Computed values

## IrCo8 [I4/mmm, No. 139], at 16 GPa
r2SCAN-L results
net spin moment: 1.5 μB per atom

## Fe3Pt12Al [P4/mmm, No. 123]
HISS results
net spin moment: 0.5 μB per atom

## Fe2MnNi [Fm-3m, No. 225]
GGA-PBEsol results
net spin moment: 1.7 μB per atom

## ordered MnSi0.5Ge0.5 [P21, No. 4], +1.6% biaxial strain in the (001) plane
HSE results
net spin moment: 1.2 μB per atom
experimental value: unstrained MnSi0.5Ge0.5 (alloy, B20 cubic chiral, P213): saturation moment per atom = 0.5 μB (high-field magnetization)

## Co2Cu4Al [C2/m, No. 12]
GGA-PBEsol results
net spin moment: 0.2 μB per atom

## NiW [Pm-3m, No. 221], on the lattice of NiMn
PBEsol+SOC results
net spin moment: 0.0 μB per atom

## C10H24N2NiO6 [C2, No. 5], at 2 GPa
vdW-DF-cx results
net spin moment: 0.0 μB per atom

## PuAl2 [Cmmm, No. 65]
DFT-LDA results
net spin moment: 0.0 μB per atom

## MnFeZn4 [Immm, No. 71], +3.38% shear strain between [100] and [001]
HISS results
net spin moment: 1.1 μB per atom

## ZrMn2Pd9 [P4/mmm, No. 123], +1.2% uniaxial strain along [100]
GGA-PBEsol results
net spin moment: 0.7 μB per atom

## TiVO4 [Pmc21, No. 26]
BLYP results
net spin moment: 0.2 μB per atom

## D019 MoCo3, +1% biaxial strain in the (0001) plane
mBEEF results
net spin moment: 0.4 μB per atom

## rhombohedral NiLa2MnO6 [R-3]
r²SCAN results
net spin moment: 0.5 μB per atom
experimental value: NiLa2MnO6 (B-site ordered monoclinic double perovskite, P21/c): saturation moment per atom = 0.425 μB (ceramic, 10 K, SQUID-VSM magnetometry)

## RuPt2AgIr4 [R-3m, No. 166]
GAM results
net spin moment: 0.6 μB per atom

## Ba3Fe3Si2TaO14 [P321], spins parallel
LC-ωPBE results
net spin moment: 0.7 μB per atom

## TiMo2Co [Imm2, No. 44], spins 90° spiral
GGA-PBEsol results
net spin moment: 0.0 μB per atom